Compound & Symmetry & System & experiment & Functional & Remark & Result \\
\hline
yttrium scandium indium nitride YScInN3 & P3m1, no. 156 & - & - & GGA-PBEsol & - & calculated smallest direct gap 1.982 eV \\
Pb3HfZrTiO9 & P3m1 & - & - & r²SCAN & - & hole mass (harmonic mean over directions) 0.718 m_e \\
alpha′-Ag3In & - & - & - & rev-vdW-DF2 & - & density of states within about 0.2 eV of the Fermi level 0.301 states/eV per atom \\
MoNiSi2 & P21 & - & - & PET-OMat-S (machine-learned potential) & without LO-TO splitting & highest zone-center phonon 423 cm-1 \\
HfZr2N3 & C2/m & Immm order & - & GGA-PBEsol & - & lattice constant a 5.547 Å; lattice constant b 9.637 Å; lattice constant c 3.202 Å; density 9.573 g/cm³; mean distance to the nearest neighbour 2.248 Å \\
Pd & - & - & volume 14.71 Å³/atom (diffraction) & r²SCAN & - & volume 15.0 Å³/atom \\
Zr2PtNiSi4 & Pm & on the lattice of Ti2PtNiSi4 & - & LDA & - & mean distance to the nearest neighbour 2.352 Å; mean distance from the Zr site to its first shell of neighbours 2.796 Å \\
WSiC2 & P-4m2 & - & - & r²SCAN & - & density of states at the Fermi level 0.695 states/eV per atom; mean Fermi velocity 4.061 10⁵ m/s \\